| formula | symmetry | system | measured | functional | result |
|---|---|---|---|---|---|
| MgZnSi2Sb4 | #82 | - | - | DFT-r2SCAN | electron band mass 0.17 mₑ |
| K2PbHfTe4 | P2/m | at 2 GPa | - | DFT-HSE06 | softest optical mode frequency at q = 0 (negative if unstable) 38.16 cm^-1 |
| Zr2PbGeS6Se2 | #8 | at 6 GPa | - | DFT (LDA) | calculated Eg (direct) 0.553 eV |
| alpha-titanium | #194 | +1.8% shear strain between [0001] and [11-20] | unstrained Ti (P63/mmc): plasma energy = 2.52 eV (Drude fit by eye to infrared optical constants) | DFT-PBEsol | electronic density of states near the Fermi level (within about 0.2 eV) 1.135 states/eV per atom; mean carrier speed at the Fermi energy 2.650 10⁵ m/s; direction-averaged Drude plasma frequency 3.939 eV; ⟨ρλ⟩ (orientational average) 11.19 10⁻¹⁶ Ω m²; strain energy Es 0.818 meV/atom; τ 0.806 GPa |